Computed values

MgO$_3$Zn$_2$ (P3m1, trigonal) was studied in SevenNet-l3i5+D3(BJ) (machine-learned potential), where its cell volume per atom equals 12.1 Å³/atom.

Within r2SCAN, Heusler Co$_2$FeGe (under biaxial strain of +2% in the (001) plane) is found to have a cell volume per atom of 11.8 Å³/atom.

Al$_2$IrMg$_4$Pt (P$\bar{6}$m2, hexagonal) (at 4 gigapascals) was studied in PET-OMAD-S (machine-learned potential), where its cell volume per atom equals 16.7 Å³/atom.

CsRb2CdF5 (Immm) (-1.5% biaxial strain in the (100) plane) was studied in PET-OMat-S+D3(BJ) (machine-learned potential), where its cell volume per atom equals 21.0 Å³/atom.

MoNbPt$_2$Si$_6$W (P1, triclinic) was studied in PET-MAD-S 1.6 (machine-learned potential), where its cell volume per atom equals 14.5 Å³/atom.

Within PET-MAD-S 1.6 (machine-learned potential), Cd$_5$S$_2$Se$_4$Sn (C2/m, monoclinic) is found to have a cell volume per atom of 22.7 Å³/atom.

Within CHGNet 0.3.0 (machine-learned potential), KGaGeO4 (I-4) is found to have a cell volume per atom of 17.1 Å³/atom.

Experimentally, PbO (P4/nmm) has a volume of 19.83 Å³/atom (295 K, diffraction). PbO (lead monoxide) (Fm$\bar{3}$m, cubic) was studied in LAK, where its cell volume per atom equals 18.8 Å³/atom.

Within vdW-DF-cx, Hg$_2$Te$_7$Zn$_5$ (I$\bar{4}$m2, tetragonal) is found to have a cell volume per atom of 30.9 Å³/atom.

In the lab, ZnSe (F-43m) shows a volume of 22.76 Å³/atom (diffraction). Within SevenNet-l3i5 (machine-learned potential), ZnSe (P63/mmc) is found to have a cell volume per atom of 19.4 Å³/atom.

Al$_2$LaO$_6$Y (P4/mmm, tetragonal) was studied in r2SCAN, where its cell volume per atom equals 10.4 Å³/atom.

In the lab, YS (Fm-3m) shows a volume of 20.65 Å³/atom (diffraction). Within AM05, B1 yttrium monosulfide is found to have a cell volume per atom of 20.4 Å³/atom.

AsIn$_2$PS$_6$ (Imm2, orthorhombic) was studied in HSE06, where its cell volume per atom equals 26.8 Å³/atom.

Within WC, LaO$_6$RuSr$_2$ (P$\bar{1}$, triclinic) is found to have a cell volume per atom of 14.5 Å³/atom.

Within SevenNet-l3i5 (machine-learned potential), AgAl$_2$CuS$_4$ (I$\bar{4}$2m, tetragonal) (under biaxial strain of +1% in the (001) plane) is found to have a cell volume per atom of 20.3 Å³/atom.

In experiments on unstrained Zr3O (R-3c), the volume is 17.83 Å³/atom (diffraction). Within PET-MAD-S 1.6 (machine-learned potential), Zr3O (P6322) (-1.5% biaxial strain in the (11-20) plane) is found to have a cell volume per atom of 17.7 Å³/atom.

Cu$_2$P$_4$SiSn (C2, monoclinic) was studied in r2SCAN, where its cell volume per atom equals 19.3 Å³/atom.

VSe$_2$ (vanadium diselenide) (R3m, rhombohedral) (at 0.5 gigapascals) was studied in rev-vdW-DF2, where its cell volume per atom equals 19.6 Å³/atom.

CuAg2Sn4 (C2/m) was studied in HSE06, where its cell volume per atom equals 22.2 Å³/atom.

Ge$_4$NiTi (F222, orthorhombic) was studied in r²SCAN+rVV10, where its cell volume per atom equals 15.5 Å³/atom.

In$_3$S$_2$Se$_2$ (C2/m, monoclinic) was studied in r2SCAN, where its cell volume per atom equals 25.1 Å³/atom.

Mg$_2$OSc$_6$ (Fm$\bar{3}$m, cubic) (under biaxial strain of -3% in the (110) plane) was studied in HSE12s, where its cell volume per atom equals 20.1 Å³/atom.

Within PET-OMat-S (machine-learned potential), N$_7$Nb$_4$Ti$_3$ (R$\bar{3}$m, rhombohedral) (at 1.5 gigapascals) is found to have a cell volume per atom of 10.4 Å³/atom.

NiSiZr (P6$_3$mc, hexagonal) was studied in PBEsol, where its cell volume per atom equals 14.9 Å³/atom.

Within r2SCAN, CaLa$_2$O$_4$ (Fd$\bar{3}$m, cubic) is found to have a cell volume per atom of 18.6 Å³/atom.

Within PET-OMAD-S (machine-learned potential), GaInSe$_3$TeZn (P1, triclinic) (+2.4% [100] uniaxial strain) is found to have a cell volume per atom of 27.1 Å³/atom.

GeMgS$_3$ (C2/c, monoclinic) was studied in MACE-MPA-0 (machine-learned potential), where its cell volume per atom equals 21.4 Å³/atom.

Within OFR2, AuCaGeZn$_2$ (I4mm, tetragonal) is found to have a cell volume per atom of 18.9 Å³/atom.

Within r2SCAN, NNbO$_2$Sr (Ima2, orthorhombic) (at 5 gigapascals) is found to have a cell volume per atom of 13.0 Å³/atom.

Within EAM (force field), Cu$_2$PtTa (Pmmn, orthorhombic) is found to have a cell volume per atom of 13.5 Å³/atom.

AlAsHRb (P6$_3$mc, hexagonal) was studied in r2SCAN, where its cell volume per atom equals 23.3 Å³/atom.

Within PET-MAD-S 1.6 (machine-learned potential), ordered RuAs$_{1.5}$P$_{0.5}$ (Pm, monoclinic) is found to have a cell volume per atom of 16.3 Å³/atom.